First-principles data

When Mo2Se3Te in P3m1 is calculated with rSCAN (remark: doubtful: it includes the strain energy of another functional's geometry), the E_form is -0.60 eV/atom.
When HfZr2TiO8 in Cmm2 is calculated with PBEsol, the cell volume per atom is 12.0 Å³/atom.
We ran HSE06+D3(BJ)-ATM on ZrTiN2O in Cc (-2% equibiaxial strain in (001)) and found that its computed E_g is 2.78 eV.
We ran PBE+D4 on CaCdBr4 in P2/m and found that its electron effective mass is 0.37 m_e.
We ran SevenNet-l3i5 (machine-learned potential) on Sr2ZrSnO6 in I4/m and found that its cell volume per atom is 14.1 Å³/atom.
When BaSrSb in Imm2 is calculated with PBE, the cell volume per atom is 41.5 Å³/atom.
When alpha′-Ag3In in Pm-3m (+0.8% equibiaxial strain in (111)) is calculated with PBE+D3(BJ), the computed E_g is 0.00 eV.
When TbNdNi2As2 in P63/mmc is calculated with PBE, the E_form is -1.05 eV/atom.
We ran BLYP on hexagonal close-packed Sn and found that its cell volume per atom is 31.9 Å³/atom. Measurements on Sn (I41/amd) find a volume of 27.06 Å³/atom (298 K, diffraction).
When GaPO4 in I-4 is calculated with r2SCAN, the cell volume per atom is 15.0 Å³/atom. When GaPO4 (P3121) is measured, the volume is 12.60 Å³/atom (173 K, diffraction).
When Hf2NbN3 in Cmcm is calculated with r2SCAN, the density of states within about 0.4 eV of the Fermi energy is 0.363 states/eV per atom and the ΔE vs. I4/mmm order is 9.430 meV per atom.
We ran rev-vdW-DF2 on SnReSe4 in P-6m2 (+1.6% biaxial strain in the (0001) plane) and found that its lattice parameter along the a axis is 3.642 Å, its c-axis length is 12.20 Å, its mass per unit volume is 7.352 g cm⁻³, its average distance from each atom to its closest neighbor is 2.663 Å, its minimum first-shell coordination distance d_min of Re is 2.582 Å and its distance from rhenium to the furthest atom in its first coordination sphere is 2.582 Å.